GGA-PBEsol predicts that FeCoPd4Mn10 [C2/m] (remark: doubtful) has a density of states within about 0.4 eV of the Fermi level of 1.274 states/eV per atom, a spin polarisation near the Fermi level of 13.05 % and a largest spin moment on one atom of 1.854 μB. AM05 predicts that Ti3Sn [Cmcm] (-4.5% biaxial strain in the (001) plane) has a volume of 16 Å³ per atom. GGA-PBEsol predicts that strontium nickelate [P6$_3$mc] has a bulk modulus of 83 GPa. Measurements on La2TiNiO6 (P21/c) find an ordered moment of 2.05 μB (for Ni, 1.5 K, neutron powder diffraction). r2SCAN meta-GGA gives La2TiNiO6 [R-3] a largest spin moment on one atom of 1.641 μB. PET-OMat-S (machine-learned potential) predicts that EuNiSi3 [I4mm] has an energy of formation of -0.6 eV per atom. rev-vdW-DF2 predicts that Sn2BiNbO6 [R3] (+4.5% uniaxial strain along [11-20]) has a mean electron mass of 1.42 electron masses. PET-MAD-S 1.6 (machine-learned potential) predicts that Ga$_2$Ru [P4/mmm] has a shear modulus (Hill average) of 73.10 GPa, a Young's modulus (Hill average) of 182.4 GPa, a highest zone-centre vibration of the computed cell of 308.4 cm⁻¹, a Poisson's ratio (Hill average) of 0.247, a longitudinal speed of sound in a polycrystal of 5.241 km/s and a transverse speed of sound in a polycrystal of 3.036 km/s. HSE06 hybrid DFT gives SrCaSe4 [P4/nbm] (remark: doubtful: two programs disagree under PBEsol) an extinction coefficient at 589 nm of 0.000.